{"compound": "Mo2P3", "space_group": "P-6m2", "system": "+2.25% biaxial strain in the (0001) plane, other dimensions held", "method": "PBEsol", "remark": "without LO-TO splitting", "top zone-centre optical mode [cm^-1]": 528}
{"compound": "2-MnP4", "space_group": "P-1", "system": "+1% biaxial strain in the (010) plane", "method": "HSE06", "remark": "without LO-TO splitting", "top zone-centre optical mode [cm^-1]": 538}
{"compound": "ZnTe", "space_group": "P6_422", "system": "-1.2% biaxial strain in the (11-20) plane", "expt.": "unstrained ZnTe (zinc blende, F-43m): highest zone-centre phonon 177 cm⁻¹ (single crystal, 300 K, off-resonance Raman)", "method": "SevenNet-0+D3(BJ) (machine-learned potential)", "remark": "without LO-TO splitting", "top zone-centre optical mode [cm^-1]": 186}
{"compound": "LaAlSi", "space_group": "P-6m2", "expt.": "LaAlSi (body-centered tetragonal, LaPtGe-type, I41md): highest zone-centre phonon 422 cm⁻¹ (single crystal, 300 K, polarized Raman spectroscopy)", "method": "MACE-MPA-0 (machine-learned potential)", "remark": "without LO-TO splitting", "top zone-centre optical mode [cm^-1]": 419}
{"compound": "Ir2Si", "space_group": "Fm-3m", "method": "AM05", "remark": "without LO-TO splitting", "top zone-centre optical mode [cm^-1]": 398}
{"compound": "ordered GaP0.5Sb0.5", "space_group": "C2/m", "method": "HSE06", "remark": "without LO-TO splitting", "top zone-centre optical mode [cm^-1]": 177}
{"compound": "NaMnCl3", "space_group": "R-3", "system": "-3% biaxial strain in the (11-20) plane", "method": "PBEsol", "remark": "without LO-TO splitting", "top zone-centre optical mode [cm^-1]": 256}
{"compound": "Au2AgCu", "space_group": "Cmmm", "method": "HSE06", "remark": "without LO-TO splitting", "top zone-centre optical mode [cm^-1]": 189}
{"compound": "Mg4ScAg", "space_group": "P4/mmm", "method": "MACE-MPA-0 (machine-learned potential)", "remark": "without LO-TO splitting", "top zone-centre optical mode [cm^-1]": 221}
{"compound": "Sn4S2SeTe", "space_group": "Cm", "method": "r²SCAN", "remark": "without LO-TO splitting", "top zone-centre optical mode [cm^-1]": 219}
{"compound": "V5Si", "space_group": "R-3m", "system": "on the lattice of Ti5Si", "method": "HSE06", "remark": "doubtful: a control may not isolate what it is meant to, or may not be quite as described; without LO-TO splitting", "top zone-centre optical mode [cm^-1]": 367}
{"compound": "Ti2PtCuAl2", "space_group": "P-6m2", "method": "PBEsol", "remark": "without LO-TO splitting", "top zone-centre optical mode [cm^-1]": 361}